orthorhombic ordered ZrI1.5Br0.5 [Pmn2_1, orthorhombic] / r2SCAN+rVV10 (remark: or more) / largest principal value of the conduction-band effective mass tensor 50 m₀
rhombohedral potassium thioantimonate (K3SbS4) [R3c, rhombohedral] / DFT-r2SCAN (remark: without LO-TO splitting) / maximum zone-center phonon frequency (no LO-TO splitting) 383 cm⁻¹ [experimental value: K3SbS4 (Cmc21): highest zone-centre phonon 390 cm⁻¹ (powder, Raman)]
Zr5Sn3 [P63/mcm] / DFT-r2SCAN / D_calc 7.40 g/cm³ / decomposition energy (negative if stable) -29 meV atom⁻¹ / E_coh per atom 5.41 eV atom⁻¹ / electronic DOS g(E_F) 0.49 per eV per atom
monoclinic RuSi2P2 [Cc, monoclinic] / DFT-r2SCAN / atomic volume 16.0 Å³/atom
monoclinic Ga7In2Lu3O18 [Cm, monoclinic] / DFT-r2SCAN / calculated minimum direct band gap 2.80 eV
triclinic K2SiTe4 [P-1, triclinic] / r2SCAN+rVV10 / calculated minimum direct band gap 1.69 eV
tetragonal Fe2LaP2 [I4/mmm, tetragonal] / DFT-PBE / D_calc 6.52 g/cm³ / decomposition energy (negative if stable) -78 meV atom⁻¹ / E_coh per atom 5.21 eV atom⁻¹ / electronic DOS g(E_F) 0.80 per eV per atom
monoclinic Zr3Na4S14 [C2/c, monoclinic] / r2SCAN+rVV10 / net magnetic moment μ 0.00 Bohr magnetons per atom
tetragonal RhRbP [P4/nmm, tetragonal] / r2SCAN+rVV10 / atomic volume 28.5 Å³/atom
Cs2CaOsH6 [Fm-3m] / r2SCAN+rVV10 / net magnetic moment μ 0.00 Bohr magnetons per atom
hexagonal RhSb [P6_3/mmc, hexagonal] / r2SCAN+rVV10 / atomic volume 19.0 Å³/atom [experimental value: RhSb (Pnma): volume 18.26 Å³/atom (diffraction)]
Li3Rh2 [I4/mmm] / DFT-r2SCAN / maximum zone-center phonon frequency without the nonanalytic correction 532 cm⁻¹ / frequency of the lowest-lying optical mode 66 cm⁻¹ / root-mean-square vibrational frequency 286 cm⁻¹
hexagonal Ru3LuSi2 [P6/mmm, hexagonal] / DFT-r2SCAN (remark: the magnetic order is undecided) / net magnetic moment μ 0.16 Bohr magnetons per atom
tetragonal rubidium auride (RbAu) [P4_2/mmc, tetragonal] / DFT-r2SCAN / heat of formation -0.23 eV atom⁻¹
orthorhombic GaNaCs2P2 [Ibam, orthorhombic] / DFT-HSE06 / calculated minimum direct band gap 2.20 eV
BaSrNBr [R-3m] / r2SCAN, of the electrons alone, at long wavelengths / birefringence Δn 0.089 / RI 2.201
tetragonal InCa2H2 [I4/mmm, tetragonal] / DFT-PBEsol / calculated energy gap 0.00 eV
tetragonal lithium beryllium silicate (Li2BeSiO4) [I-42m, tetragonal], temperature: 300 / Boltzmann equation in PET-MAD, on a structure that the potential relaxed and DFT didn't / wave-like tunneling fraction of κ_L at room temperature from the Boltzmann transport equation with a machine learning potential 1 % / relative contribution of four-phonon processes to the scattering of heat-carrying modes at room temperature, from the Boltzmann transport equation with a machine-learned potential 3 % / cutoff MFP giving half of the total lattice thermal conductivity at room temperature by the BTE with a machine-learned force field 50.6 nm
Ba4SbTe2F7 [R3m] / HSE06 with spin-orbit coupling / α_R (CBM, HSE06) 0.50 eV Å / proportion of conduction band edge spin polarization along one axis, HSE06 hybrid functional 50 % / overall proportion of CBM spin polarization along one axis from HSE06 50 % / HSE06 VBM valley splitting 0.000 meV / HSE06 lowest direct band gap minus fundamental band gap, both including spin–orbit coupling 0.00 eV
monoclinic sodium aluminum hexahydride (Na3AlH6) [P2_1/c, monoclinic] / r2SCAN+rVV10 / atomic volume 11.0 Å³/atom [experimental value: volume 11.48 Å³/atom (diffraction)]
tetragonal lanthanum gallate (LaGaO3) [I4/mcm, tetragonal] / r2SCAN, of the electrons alone, at long wavelengths / RI 2.163 / birefringence Δn 0.062
tetragonal InReZr2 [P4/mmm, tetragonal] / DFT-r2SCAN / D_calc 10.20 g/cm³ / electronic DOS g(E_F) 0.262 per eV per atom
CuAu3S2 [R-3m] / DFT-HSE06 / calculated energy gap 2.70 eV
fergusonite yttrium niobate [C2/c, monoclinic] / DD-r2SCANH with spin-orbit coupling / E_g^dir − E_g (DD-r2SCANH) 0.16 eV